[the learned potential PET-MAD, at its own relaxed structure and not DFT's] Rh₄BaGe₄ (Cmmm): mean atomic volume of the MLFF-optimized structure = 21.87 Å3/atom, MLIP formation energy (MLIP-relaxed structures) = -0.570 eV atom⁻¹, formation energy with respect to competing phases, with relaxations and energies from the same ML interatomic potential = 149 meV atom⁻¹
[the learned potential PET-MAD, at its own relaxed structure and not DFT's] Ag₂RbF₇ (Ccce): mean atomic volume of the MLFF-optimized structure = 15.27 Å3/atom, MLIP formation energy (MLIP-relaxed structures) = -1.534 eV atom⁻¹, formation energy with respect to competing phases, with relaxations and energies from the same ML interatomic potential = 83 meV atom⁻¹
[the learned potential PET-OMat, at its own relaxed structure and not DFT's] NdPd4Hg3 (I4/mmm): mean atomic volume of the MLFF-optimized structure = 20.83 Å3/atom, MLIP formation energy (MLIP-relaxed structures) = -0.398 eV atom⁻¹, formation energy with respect to competing phases, with relaxations and energies from the same ML interatomic potential = 75 meV atom⁻¹
[the learned potential PET-MAD, at its own relaxed structure and not DFT's] LiNa₂Se₃ (P1): mean atomic volume of the MLFF-optimized structure = 24.14 Å3/atom, MLIP formation energy (MLIP-relaxed structures) = -0.986 eV atom⁻¹, formation energy with respect to competing phases, with relaxations and energies from the same ML interatomic potential = 48 meV atom⁻¹
[the learned potential PET-OMATPES, at its own relaxed structure and not DFT's] VPbO₃ (C2/c): mean atomic volume of the MLFF-optimized structure = 15.66 Å3/atom, MLIP formation energy (MLIP-relaxed structures) = -1.934 eV atom⁻¹, formation energy with respect to competing phases, with relaxations and energies from the same ML interatomic potential = 178 meV atom⁻¹; vs observed: VPbO3 (P4mm): volume 13.45 Å³/atom (90 K, diffraction)
[the learned potential PET-MAD, at its own relaxed structure and not DFT's] TiAl3B2 (P3m1): mean atomic volume of the MLFF-optimized structure = 12.58 Å3/atom, MLIP formation energy (MLIP-relaxed structures) = -0.473 eV atom⁻¹, formation energy with respect to competing phases, with relaxations and energies from the same ML interatomic potential = 86 meV atom⁻¹
[the learned potential PET-OMATPES, at its own relaxed structure and not DFT's] MnB₂O₄ (C2/c): mean atomic volume of the MLFF-optimized structure = 8.46 Å3/atom, MLIP formation energy (MLIP-relaxed structures) = -2.417 eV atom⁻¹, formation energy with respect to competing phases, with relaxations and energies from the same ML interatomic potential = 19 meV atom⁻¹
[the learned potential PET-MAD, at its own relaxed structure and not DFT's] MgCsSbSe₃ (Cmcm): mean atomic volume of the MLFF-optimized structure = 34.08 Å3/atom, MLIP formation energy (MLIP-relaxed structures) = -0.900 eV atom⁻¹, formation energy with respect to competing phases, with relaxations and energies from the same ML interatomic potential = 161 meV atom⁻¹
[the learned potential PET-MAD, at its own relaxed structure and not DFT's] RuTcTiAs (P4/nmm): mean atomic volume of the MLFF-optimized structure = 14.04 Å3/atom, MLIP formation energy (MLIP-relaxed structures) = -0.510 eV atom⁻¹, formation energy with respect to competing phases, with relaxations and energies from the same ML interatomic potential = 100 meV atom⁻¹
[the learned potential PET-OMATPES, at its own relaxed structure and not DFT's] V₂PbO₇ (C2): mean atomic volume of the MLFF-optimized structure = 15.33 Å3/atom, MLIP formation energy (MLIP-relaxed structures) = -1.944 eV atom⁻¹, formation energy with respect to competing phases, with relaxations and energies from the same ML interatomic potential = 74 meV atom⁻¹
[the learned potential PET-MAD, at its own relaxed structure and not DFT's] ZrMgSe₃ (R3̄): mean atomic volume of the MLFF-optimized structure = 24.18 Å3/atom, MLIP formation energy (MLIP-relaxed structures) = -1.483 eV atom⁻¹, formation energy with respect to competing phases, with relaxations and energies from the same ML interatomic potential = 52 meV atom⁻¹
[the learned potential PET-MAD, at its own relaxed structure and not DFT's] PdPtAg2Cd4 (P4/mmm): mean atomic volume of the MLFF-optimized structure = 17.77 Å3/atom, MLIP formation energy (MLIP-relaxed structures) = -0.256 eV atom⁻¹, formation energy with respect to competing phases, with relaxations and energies from the same ML interatomic potential = 23 meV atom⁻¹
[the learned potential PET-MAD, at its own relaxed structure and not DFT's] ReBN₃ (P6₃mc): mean atomic volume of the MLFF-optimized structure = 7.98 Å3/atom, MLIP formation energy (MLIP-relaxed structures) = -0.211 eV atom⁻¹, formation energy with respect to competing phases, with relaxations and energies from the same ML interatomic potential = 378 meV atom⁻¹
[the learned potential PET-MAD, at its own relaxed structure and not DFT's] KCuClF2 (I4/mcm): mean atomic volume of the MLFF-optimized structure = 16.95 Å3/atom, MLIP formation energy (MLIP-relaxed structures) = -1.940 eV atom⁻¹, formation energy with respect to competing phases, with relaxations and energies from the same ML interatomic potential = 72 meV atom⁻¹
[the learned potential PET-MAD, at its own relaxed structure and not DFT's] OsTiB₂ (Pnma): mean atomic volume of the MLFF-optimized structure = 10.54 Å3/atom, MLIP formation energy (MLIP-relaxed structures) = -0.654 eV atom⁻¹, formation energy with respect to competing phases, with relaxations and energies from the same ML interatomic potential = 184 meV atom⁻¹
[the learned potential PET-MAD, at its own relaxed structure and not DFT's] TiRh₃Se₆ (P3̄1c): mean atomic volume of the MLFF-optimized structure = 19.88 Å3/atom, MLIP formation energy (MLIP-relaxed structures) = -0.745 eV atom⁻¹, formation energy with respect to competing phases, with relaxations and energies from the same ML interatomic potential = -6 meV atom⁻¹
[the learned potential PET-MAD, at its own relaxed structure and not DFT's] Na₄P₂O₇ (C2): mean atomic volume of the MLFF-optimized structure = 13.03 Å3/atom, MLIP formation energy (MLIP-relaxed structures) = -2.380 eV atom⁻¹, formation energy with respect to competing phases, with relaxations and energies from the same ML interatomic potential = 46 meV atom⁻¹; vs observed: Na4P2O7 (P212121): volume 13.09 Å³/atom (diffraction), formation enthalpy -3188 kJ/mol (298 K)
[the learned potential PET-OMATPES, at its own relaxed structure and not DFT's] NaNi2Al3O9 (P-3): mean atomic volume of the MLFF-optimized structure = 9.19 Å3/atom, MLIP formation energy (MLIP-relaxed structures) = -2.174 eV atom⁻¹, formation energy with respect to competing phases, with relaxations and energies from the same ML interatomic potential = 71 meV atom⁻¹
[the learned potential PET-OMATPES, at its own relaxed structure and not DFT's] BaPaUO6 (P4/nmm): mean atomic volume of the MLFF-optimized structure = 17.83 Å3/atom, MLIP formation energy (MLIP-relaxed structures) = -3.676 eV atom⁻¹, formation energy with respect to competing phases, with relaxations and energies from the same ML interatomic potential = 23 meV atom⁻¹
[the learned potential PET-MAD, at its own relaxed structure and not DFT's] La6Pt3Sb (P63mc): mean atomic volume of the MLFF-optimized structure = 30.12 Å3/atom, MLIP formation energy (MLIP-relaxed structures) = -0.931 eV atom⁻¹, formation energy with respect to competing phases, with relaxations and energies from the same ML interatomic potential = 186 meV atom⁻¹
[the learned potential PET-OMATPES, at its own relaxed structure and not DFT's] Co₂Li₂P₃O₁₁ (P1): mean atomic volume of the MLFF-optimized structure = 10.21 Å3/atom, MLIP formation energy (MLIP-relaxed structures) = -2.106 eV atom⁻¹, formation energy with respect to competing phases, with relaxations and energies from the same ML interatomic potential = 64 meV atom⁻¹
[the learned potential PET-OMATPES, at its own relaxed structure and not DFT's] TiNi3P (P4/nmm): mean atomic volume of the MLFF-optimized structure = 11.69 Å3/atom, MLIP formation energy (MLIP-relaxed structures) = -0.624 eV atom⁻¹, formation energy with respect to competing phases, with relaxations and energies from the same ML interatomic potential = 72 meV atom⁻¹
[the learned potential PET-MAD, at its own relaxed structure and not DFT's] ThP₂O₆Cl₂ (P2₁/c): mean atomic volume of the MLFF-optimized structure = 16.97 Å3/atom, MLIP formation energy (MLIP-relaxed structures) = -2.628 eV atom⁻¹, formation energy with respect to competing phases, with relaxations and energies from the same ML interatomic potential = 37 meV atom⁻¹
[the learned potential PET-OMATPES, at its own relaxed structure and not DFT's] InCoBa₂O₅ (Imma): mean atomic volume of the MLFF-optimized structure = 15.66 Å3/atom, MLIP formation energy (MLIP-relaxed structures) = -2.230 eV atom⁻¹, formation energy with respect to competing phases, with relaxations and energies from the same ML interatomic potential = -31 meV atom⁻¹